Calculated properties

When cubic lead hafnate (at 5 GPa) is calculated with rVV10, the Poisson's ratio (Hill average) is 0.287, the longitudinal speed of sound in a polycrystal is 5.546 km/s, the transverse speed of sound in a polycrystal is 3.032 km/s and the elastic Debye temperature is 417.2 K.
When a sheet of SnZnTe2 (-1.5% biaxial strain in its plane) is calculated with HSE06@PBE, the calculated smallest direct gap is 1.889 eV.
We ran r2SCAN on AlInN₂ in Cm (biaxially strained by +1.5% in the (001) plane) and found that its hole mass (harmonic mean over directions) is 0.444 m_e.
We ran PET-OMat-S (machine-learned potential) on antifluorite rubidium sulphide in Fm-3m and found that its shear modulus (Hill average) is 7.11 GPa, its Young's modulus (Hill average) is 18.52 GPa, its elastic constant C11 is 29.11 GPa, its elastic constant C12 is 8.80 GPa and its elastic constant C44 is 5.59 GPa.
We ran PBEsol on Li2HOCl in Pnma (+1.2% biaxial strain in the (001) plane) and found that its calculated band gap is 5.15 eV.
We ran PET-MAD-S 1.6 (machine-learned potential) on Pb3Si3N8 in R3 (remark: without LO-TO splitting) and found that its highest zone-center phonon frequency is 941 cm-1.
When ScBiMn2O6 in R3 is calculated with PET-OMat-S (machine-learned potential), the volume is 12.2 Å³/atom.
We ran r2SCAN0 on orthorhombic La₂TiO₅ (under biaxial strain of +2% in the (010) plane, other dimensions fixed) and found that its calculated smallest direct gap is 6.305 eV.
When 2H-WSSe (biaxially strained by -1% in the (0001) plane) is calculated with GW (G0W0 from PBE), the calculated band gap is 1.16 eV. Experiment gives WSSe (P3m1) an optical gap of 1.84 eV (film, 1 layer, photoluminescence band centre).
We ran revPBE on α-manganese monosulfide (at 12 GPa) (remark: not the ground state) and found that its density of states within about 0.2 eV of the Fermi level is 0.602 states/eV per atom, its mean Fermi velocity is 5.921 10⁵ m/s, its spin polarisation near the Fermi level is -20.01 % and its largest spin moment on one atom is 3.726 μB. Experimentally, MnS (α, Fm-3m) at ambient pressure has an ordered moment of 5 μB (for Mn, 4.2 K).
We ran PBEsol on InGaAlN3 in Cc and found that its hole mass (harmonic mean over directions) is 0.458 m_e.
When InAlO₃ in P6₃/mmc (biaxially strained by +1% in the (10-10) plane) is calculated with r2SCAN, the lowest optical phonon at the zone centre (negative if imaginary) is 94.22 cm⁻¹.